Simulation summary

r2SCAN+rVV10 predicts that trigonal K2GeF6 (potassium germanium fluoride) [#164] has a density of 3.61 g/cm³, an energy above competing phases of -72 meV/atom and a cohesive energy of 4.30 eV/atom. As measured, it has a density of 3.32 g/cm³.

r2SCAN+rVV10 gives tetragonal Tl2HgSnSe4 [#121] a density of 7.76 g/cm³, an energy above competing phases of -14 meV/atom and a cohesive energy of 2.90 eV/atom. When it is measured, the density is 7.7871 g/cm³ (tetragonal, X-ray density).

r²SCAN predicts that tetragonal SrZnIn3 [#107] has a density of 6.38 g/cm³, an energy above competing phases of -12 meV/atom, a cohesive energy of 2.51 eV/atom and a states at Fermi level of 0.24 per eV per atom.

r2SCAN+rVV10 predicts that hexagonal KAgTe [#194] has a density of 4.95 g/cm³, an energy above competing phases of -32 meV/atom and a cohesive energy of 2.94 eV/atom.

r²SCAN predicts that rhombohedral Sc2O3 (scandium sesquioxide) [#167] has a density of 3.92 g/cm³, an energy above competing phases of 37 meV/atom and a cohesive energy of 7.14 eV/atom. Experiment gives Sc2O3 (Ia-3) a cohesive energy of 7.03 eV per atom (with the zero-point motion left in, extrapolated to 0 K, from enthalpies of formation and atomisation). Experiment gives Sc2O3 (body-centred cubic, Ia-3) a density of 3.864 g/cm³.

r²SCAN gives FeAs2 [I4/mcm] (no spin) a density of 7.96 g/cm³, a cohesive energy of 3.16 eV/atom and a states at Fermi level of 0.607 per eV per atom. Experiment gives FeAs2 (loellingite, Pnnm) a density of 7.4 g/cm³.

PBEsol gives A15 Nb3Sn [Pm-3n] a density of 9.08 g/cm³ and a states at Fermi level of 1.86 per eV per atom. Measurements on Nb3Sn (Pm-3n) find a density of 8.92 g/cm³ (Cr3Si type, from X-ray cell, X-ray density).

r2SCAN+rVV10 predicts that NaSbS2 [R-3m] has a density of 3.86 g/cm³, an energy above competing phases of 54 meV/atom and a cohesive energy of 3.28 eV/atom. Measurements on NaSbS2 (β, NaCl type, high-temperature modification, Fm-3m) find a density of 3.6 g/cm³ (X-ray density).

r2SCAN+rVV10 predicts that zinc-blende ZnSe [#216] has a density of 5.34 g/cm³, an energy above competing phases of -494 meV/atom and a cohesive energy of 3.02 eV/atom. When it is measured, the density is 5.263 g/cm³ and the cohesive energy is 2.58 eV per atom (printed per chemical bond, four bonds per atom pair).

r²SCAN predicts that cubic Cs2InAlF6 [#225] has a density of 4.74 g/cm³, an energy above competing phases of 35 meV/atom and a cohesive energy of 4.42 eV/atom.

r²SCAN gives rhombohedral La2CCl [#166] a density of 5.70 g/cm³, an energy above competing phases of -39 meV/atom, a cohesive energy of 5.46 eV/atom and a states at Fermi level of 0.41 per eV per atom.

r2SCAN+rVV10 gives trigonal rubidium hexafluorogermanate a density of 4.38 g/cm³, an energy above competing phases of -69 meV/atom and a cohesive energy of 4.28 eV/atom.